compound  symmetry  system  functional  result  expt.
Ti2VSi3  Amm2  P = 8 GPa  HSE06 hybrid DFT  electronic DOS in a window of about ±0.2 eV centered on the Fermi energy 0.309 states/eV per atom  -
Cu2Sb-type manganese aluminum germanide  -  P = 10 GPa  r2SCAN meta-GGA  electronic DOS in a window of about ±0.2 eV centered on the Fermi energy 0.290 states/eV per atom; degree of spin polarisation around EF 35.64 %; max. atomic spin moment ms 2.366 μB  MnAlGe (P4/nmm) at ambient pressure: ordered moment 1.4 μB (powder, for Mn, neutron diffraction)
Ba2SeH2  P-3m1  -  DFT (PBEsol)  average electron effective mass 0.63 m0  -
IrRhAl4  C2/m  -  HISS  electronic DOS in a window of about ±0.2 eV centered on the Fermi energy 0.132 states/eV per atom  -
HfPdZnSi2  I-4m2  -  r2SCAN meta-GGA  (ρλ)_c 41.06 10⁻¹⁶ Ω m²  -
MgPdZn2  P4/mmm  -  DFT (PBEsol)  electronic DOS in a window of about ±0.2 eV centered on the Fermi energy 0.291 states/eV per atom; average Fermi velocity 10.86 10⁵ m/s; polycrystalline shear modulus in the Voigt-Reuss-Hill approximation 36.22 GPa; VRH-averaged elastic modulus E 97.43 GPa; elastic stiffness coefficient c11 123.3 GPa; elastic stiffness coefficient c12 105.4 GPa  -
NaCl-type strontium sulphide  -  +0.8% strain applied along the [111] axis  PET-OMAD-S (machine-learned potential)  strain energy per atom 0.305 meV atom⁻¹; applied uniaxial stress (σ > 0 for tension) 0.485 GPa  -
RbK3I4Br2Cl2  P1  -  r2SCAN meta-GGA  mean atomic volume 40.7 A^3/atom  -
InGaSSe2  Cc  (010) biaxial strain, ε = -1.5%  vdW-DF  theoretical smallest direct gap 0.840 eV  -
CaMg2Al2Se6  P1  -  r2SCAN meta-GGA  average electron effective mass 0.33 m0  -
bismuth tetratitanate (Bi2Ti4O11)  C2/m  (001) biaxial strain, ε = -1%  AM05  theoretical smallest direct gap 2.567 eV  -
ZrSn2S3Se3  P3m1  +1.5% strain applied along the [11-20] axis  SCAN+rVV10  mean atomic volume 24.8 A^3/atom  -